Calculated properties

rigid-ion Morse (force field) predicts that lithia (Fm-3m) (+2.25% shear strain between [001] and [110]) has a lowest zone-centre optic mode frequency (negative when imaginary) of 480.8 cm-1.
r2SCAN predicts that RuRh3 (Pm-3m) has a mass density of 12.41 g cm⁻³, an average nearest-neighbour interatomic distance of 2.686 Å, an a of 3.799 Å, an avg. distance from Rh to its 12 NNs of 2.686 Å and an avg. distance from Ru to its 12 NNs of 2.686 Å.
r2SCAN gives lithium calcium germanate (I-42m) (+4.5% biaxial strain in the (001) plane) a calculated band gap of 4.68 eV.
PET-OMAD-S (machine-learned potential) predicts that L10 TiGa (remark: without LO-TO splitting) has a top zone-centre optical mode of 262 cm-1.
PBE0@PBE gives wurtzite zinc(II) oxide a calculated band gap of 3.30 eV. Measurements on ZnO (P63mc) find a band gap of 3.35 eV (300 K).
AM05 predicts that NbWMo2 (Cmmm) has an average volume per atom of 15.9 Å^3/atom.
PET-OMAD-S (machine-learned potential) gives GaInP2 (P-4m2) a directionally averaged lattice thermal conductivity κL at 300 K of 31.85 W/(m K), a lattice thermal conductivity κ⊥ (normal to c) at 300 K of 35.16 W/(m K), a c-axis κ_lat at 300 K of 25.22 W/(m K) and a Tr(κL)/3 at 300 K with zero isotopic mass variance of 32.71 W/(m K).
PBE predicts that Hf2Pd (I4/mmm) (+1% biaxial strain in the (001) plane) has an average volume per atom of 19.7 Å^3/atom. Measurements on unstrained Hf2Pd (I4/mmm) find a volume of 19.48 Å³/atom (diffraction).
PBE+D4 gives wurtzite aluminum nitride (P63mc) a calculated band gap of 4.25 eV. Experiment gives it a band gap of 6.3 eV (2H wurtzite, direct).
rSCAN predicts that zincblende zinc sulphide (F-43m) (at 10 GPa) has a direction-averaged hole mass mh (harmonic mean) of 0.397 m0. Experiment gives ZnS (zincblende, F-43m) at ambient pressure a hole mass of 0.59 m_e (300 K).
LDA predicts that NaCl-type potassium iodide has an average volume per atom of 39.8 Å^3/atom. In experiments on it, the volume is 44.09 Å³/atom (diffraction).
PBEsol gives cubic perovskite KTO (at 4 GPa) an average volume per atom of 12.5 Å^3/atom. Measurements on KTaO3 (Pm-3m) at ambient pressure find a volume of 12.69 Å³/atom (298 K, diffraction).
PBEsol predicts that RuPtAgTi (F-43m) has a near-Fermi-level density of states (DOS, window half-width ≈ 0.2 eV) of 1.068 states/eV per atom, an average Fermi velocity of 2.372 10⁵ m/s, a second-order elastic constant C11 of 213.1 GPa, a second-order elastic constant C12 of 214.5 GPa, a second-order elastic constant C44 of 93.58 GPa and a ħω_p (directional average) of 4.067 eV.
r2SCAN predicts that caesium bismuthide (Fm-3m) (remark: doubtful) has a calculated band gap of 0.78 eV. In experiments on Cs3Bi (Fm-3m), the band gap is 0.55 eV (β).
PET-OMAD-S (machine-learned potential) gives ZrPd2 (I4/mmm) a second-order elastic constant C44 of 54.07 GPa and a Hill-averaged Poisson ratio of 0.375.
PBEsol predicts that Mg5Cd (P-62m) has a mass density of 2.997 g cm⁻³, an average nearest-neighbour interatomic distance of 3.098 Å, an a of 5.426 Å, a lattice parameter c of 5.084 Å, an avg. distance from Cd to its 12 NNs of 3.117 Å and an avg. distance from Mg to its 12 NNs of 3.128 Å.
vdW-DF predicts that fcc aluminum (-1% uniaxial strain along [001]) has an average volume per atom of 17.0 Å^3/atom. In experiments on unstrained Al (Fm-3m), the volume is 16.41 Å³/atom (diffraction).
r2SCAN gives dibarium nitride (R-3m) a near-Fermi-level density of states (DOS, window half-width ≈ 0.2 eV) of 0.515 states/eV per atom, an average Fermi velocity of 3.151 10⁵ m/s, a ħω_p (directional average) of 2.118 eV, an in-plane Drude plasma frequency of 2.564 eV, a Drude ħω_p (c-axis component) of 0.557 eV and a direction-averaged ρλ of 38.15 10⁻¹⁶ Ω m².
Stillinger-Weber (force field) gives Hg4TeSe3 (P-43m) a bulk modulus K of 49 GPa.
PBEsol predicts that O3-NaRhO2 (+1% biaxial strain in the (0001) plane) has an average volume per atom of 10.9 Å^3/atom. Experiment gives unstrained NaRhO2 (R-3m) a volume of 10.75 Å³/atom (diffraction).
SevenNet-l3i5 (machine-learned potential) gives NbAl (P-3m1) (remark: without LO-TO splitting) a top zone-centre optical mode of 370 cm-1.
LDA gives A-type lanthana an average volume per atom of 15.6 Å^3/atom. As measured, La2O3 (Ia-3) has a volume of 18.62 Å³/atom (diffraction).
PBE predicts that antifluorite potassium telluride (+2% biaxial strain in the (001) plane, other dimensions held) has a strain energy per atom of 3.459 meV atom⁻¹ and an average in-plane stress (σxx + σyy)/2 (tensile > 0) of 0.603 GPa.
GFN1-xTB (tight binding) gives 2H-silicon carbide (+2% biaxial strain in the (0001) plane) a strain energy per atom of 13.34 meV atom⁻¹ and an average in-plane stress (σxx + σyy)/2 (tensile > 0) of 9.145 GPa.
PBEsol gives RuIrGeSi (P4mm) a second-order elastic constant C13 of 193.6 GPa, a second-order elastic constant C33 of 320.9 GPa, a second-order elastic constant C44 of 36.05 GPa, a ħω_p (directional average) of 5.879 eV, an in-plane Drude plasma frequency of 6.127 eV and a Drude ħω_p (c-axis component) of 5.350 eV.
PBE gives Ta3HfC4 (Pm-3m) a calculated band gap of 0.00 eV.
PBEsol predicts that Zn3CdS4 (P-43m) has an isotropic aggregate VS of 2.532 km/s and a θD from the mean sound velocity of 309.1 K.
PET-MAD-S 1.6 (machine-learned potential) gives periclase (magnesia) (at 4.5 GPa) an average volume per atom of 9.0 Å^3/atom. Experiment gives MgO (Fm-3m) at ambient pressure a volume of 9.33 Å³/atom (diffraction).
PBEsol gives D022 TaGa3 (remark: without LO-TO splitting) a top zone-centre optical mode of 227 cm-1.
PBE predicts that alpha-Zr2N2S (+2% biaxial strain in the (0001) plane, other dimensions held) has a direction-averaged hole mass mh (harmonic mean) of 0.439 m0, a strain energy per atom of 13.91 meV atom⁻¹ and an average in-plane stress (σxx + σyy)/2 (tensile > 0) of 7.217 GPa.
PBEsol gives delafossite silver indium oxide (R-3m) (-0.5% biaxial strain in the (0001) plane) an a of 3.258 Å, a lattice parameter c of 18.88 Å, a mass density of 7.308 g cm⁻³, an average nearest-neighbour interatomic distance of 2.092 Å, a smallest first-neighbour distance of indium of 2.169 Å and a d_max from In to its first coordination shell of 2.169 Å. When unstrained AgInO2 (R-3m) is measured, a = 3.277, c = 18.878 Å (diffraction).
PBEsol gives NbRe2 (P-3m1) (remark: doubtful) an average Fermi velocity of 6.200 10⁵ m/s.